First-principles data

Compound; Space group; Method; Result; measured
Si2Zr3; #127; DFT (PBEsol); enthalpy of formation -0.96 eV atom⁻¹; formation enthalpy = -92 kcal/mol, or -0.798 eV/atom (tetragonal)
KNbS2; #194; r²SCANh; volume 20.0 Å³ per atom; volume = 19.65 Å³/atom (diffraction)
CaMg4SnBi2; P63/mmc; derived from AMSET without the carriers' screening of phonons (r²SCAN's bands fitted to HSE06's, with spin-orbit coupling), and from the phonons' Boltzmann equation (r²SCAN); n-type zT_max at 900 K with κ_lat extrapolated from 300 K 1.20; -
BaIr2O6Sn; #63; HSE06 hybrid DFT; enthalpy of formation -1.45 eV atom⁻¹; -